Formula, Symmetry, Case, Functional, Volume [Å³ per atom], measured
Ca₅B₃O₉F, Cm, P = 8 GPa, CHGNet 0.3.0 (machine-learned potential), 11.9, Ca5B3O9F (Cm) at ambient pressure: volume = 12.59 Å³/atom (diffraction)